Calculated properties

With PW91, we obtain for Ga2PtLi (#225) a mean atomic volume of 14.8 A^3/atom. As measured, Ga2PtLi (Fm-3m) has a volume of 13.87 Å³/atom (diffraction).

Calculations on VRuO3 (#161) with DFT (PBE) (remark: not the ground state) yield a density of states N(E) averaged over approximately EF ± 0.2 eV of 0.741 states/eV per atom and a maximum local spin moment of 0.760 μB.

With DFT (r2SCAN), we obtain for Pb2GeSn (P-6m2) a mean atomic volume of 34.8 A^3/atom.

With PBE0@PBE, we obtain for Al5GaP3As3 (#156) (-2% biaxial strain in the (0001) plane) a theoretical direct band gap of 3.281 eV.

With r²SCAN+rVV10, we obtain for PbSiO3 (#63) a Debye temperature (elastic) of 452.9 K.

With hybrid DFT (HSE06), we obtain for LuYSi2O7 (#12) (remark: doubtful: it includes the strain energy of another functional's geometry) an E − E(C2 ordering) of 0.038 meV/atom.

Calculations on Sr2BiNbO6 (P4/mmm) with RPBE (remark: doubtful: it includes the strain energy of another functional's geometry) yield a formation energy per atom of -2.09 eV atom⁻¹.

With SevenNet-l3i5 (machine-learned potential), we obtain for V3ZrSi8 (#8) a min. optical phonon freq. at Γ (imag. as negative) of -39.05 cm-1.

With DFT (r2SCAN), we obtain for InIrTh (#189) a formation energy per atom of -0.87 eV atom⁻¹.

Calculations on zinc-blende CdTe (#216) with PET-MAD-S 1.6 (machine-learned potential) yield a Debye temperature (elastic) of 130.9 K. When it is measured, the Debye temperature is 160 K (zincblende, calorimetric, low-temperature limit).

With DFT (r2SCAN), we obtain for In2Ni (#225) a density of states N(E) averaged over approximately EF ± 0.2 eV of 0.427 states/eV per atom and a ⟨vF⟩ of 10.09 10⁵ m/s.

Calculations on CrCoO4 (#63) with DFT (PBE) yield a maximum distance from Cr to its first-shell neighbors of 1.722 Å.